Simulation summary

| Compound | Space group | Case | Functional | Remark | Result | experiment |
|---|---|---|---|---|---|---|
| RuIn3 | P42/mnm | - | HSE03 | - | computed smallest direct gap 0.946 eV | - |
| In3GaSeS3 | Pm | (001) plane strained biaxially by -3%, remaining dimensions unchanged | PET-OMat-S (machine-learned potential) | without LO-TO splitting | highest zone-center phonon 333 cm⁻¹ | - |
| YTi2Rh3 | P4/mmm | - | PET-OMat-S (machine-learned potential) | without LO-TO splitting | highest zone-center phonon 273 cm⁻¹ | - |
| Sr2Cu2HfSe5 | C2/m | - | r2SCAN | - | computed smallest direct gap 0.508 eV | - |
| L12 Pt3In | Pm-3m | - | r2SCAN | - | electron-phonon coupling constant λ 0.433; electrons' mean free path at 300 K 5.472 nm | - |
| Na3ZnF6 | R3 | - | SevenNet-l3i5 (machine-learned potential) | without LO-TO splitting | highest zone-center phonon 382 cm⁻¹ | - |
| SnGe5Si2 | Cmm2 | ε_biax = +3% in the (001) plane | HSE06 | - | energy relative to the unstrained cell 17.17 meV/atom; mean in-plane stress, positive in tension 3.727 GPa | - |
| Nb4CuSn | I422 | - | SevenNet-0 (machine-learned potential) | - | elastic constant C44 52.80 GPa; Poisson's ratio (Hill average) 0.399; longitudinal speed of sound in a polycrystal 5.434 km/s; transverse speed of sound in a polycrystal 2.227 km/s; elastic Debye temperature 286.8 K | - |
| TaNb5S6 | P-31m | - | PBEsol | - | volume 15.1 Å³ per atom | - |
| B2 MgLa | - | - | r2SCAN | - | volume 31.4 Å³ per atom | volume 31.17 Å³/atom (diffraction) |
| LiAuS | Cmcm | - | LDA | - | hole mass (harmonic mean over directions) 0.512 m_e; shear modulus (Hill average) 10.34 GPa; Young's modulus (Hill average) 28.22 GPa; Poisson's ratio (Hill average) 0.365; longitudinal speed of sound in a polycrystal 2.599 km/s | - |
| LuBiO2S | P3m1 | - | PET-OMAD-S (machine-learned potential) | - | lowest optical phonon at the zone centre (negative if imaginary) 81.35 cm⁻¹; mean lattice thermal conductivity at 300 K 3.704 W/(m K); lattice thermal conductivity across the c axis at 300 K 4.030 W/(m K); lattice thermal conductivity along the c axis at 300 K 3.053 W/(m K); mean lattice thermal conductivity at 300 K with a single isotope of each element 3.707 W/(m K) | - |
| rutile hafnium oxide | - | ε_biax = -2% in the (001) plane | r2SCAN | - | lowest optical phonon at the zone centre (negative if imaginary) 86.14 cm⁻¹; mean lattice thermal conductivity at 300 K 24.08 W/(m K); lattice thermal conductivity across the c axis at 300 K 21.27 W/(m K); lattice thermal conductivity along the c axis at 300 K 29.69 W/(m K); mean lattice thermal conductivity at 300 K with a single isotope of each element 24.19 W/(m K) | unstrained HfO2 (phase not stated): thermal conductivity 1.14 W/(m K) (298 to 698 K), thermal conductivity 1.1 W/(m K) (298 K), thermal conductivity 1.73 W/(m K) (ceramic, density 9.0 g/cm3) |
| NbTaV | Imma | - | LDA | doubtful: it includes the strain energy of another functional's geometry | formation energy 0.10 eV per atom | - |
| B2NP | Pmn21 | - | r2SCAN | - | electron effective mass 0.47 electron masses | - |
| Mg4IrCuSn2 | P-6m2 | - | r2SCAN | - | computed band gap 0.00 eV | - |
| W3Cu | Immm | - | PBEsol | - | computed band gap 0.00 eV | - |
| InYTe2 | R3m | - | HSE06 | - | computed smallest direct gap 1.784 eV; hole mass (harmonic mean over directions) 0.184 m_e | - |
| CaPdZnGa2 | I-4m2 | - | PBEsol+DMFT | - | computed band gap 0.00 eV | - |
| ScTiCo4 | F-43m | - | PET-OMat-S (machine-learned potential) | - | shear modulus (Hill average) 63.79 GPa; Young's modulus (Hill average) 163.3 GPa; elastic constant C11 192.4 GPa; elastic constant C12 89.10 GPa; elastic constant C44 73.46 GPa; Poisson's ratio (Hill average) 0.280 | - |
| InGa2N2As | Imm2 | - | PET-OMAD-S (machine-learned potential) | - | lowest optical phonon at the zone centre (negative if imaginary) 83.16 cm⁻¹ | - |
| GaAl2As2P | Cm | - | PET-OMat-S (machine-learned potential) | without LO-TO splitting | highest zone-center phonon 407 cm⁻¹ | - |
| RhAl | P2/m | - | r2SCAN | - | density 7.835 g/cm³; mean distance to the nearest neighbour 2.549 Å; lattice constant a 4.251 Å; lattice constant b 2.886 Å; lattice constant c 6.733 Å; β of the conventional cell 91.25 ° | RhAl (Pm-3m): density 8.1 g/cm³ (X-ray) |
| wurtzite InSb | P63mc | - | M06-2X | - | computed smallest direct gap 2.812 eV | InSb (zincblende, F-43m): band gap 0.18 eV (298 K) |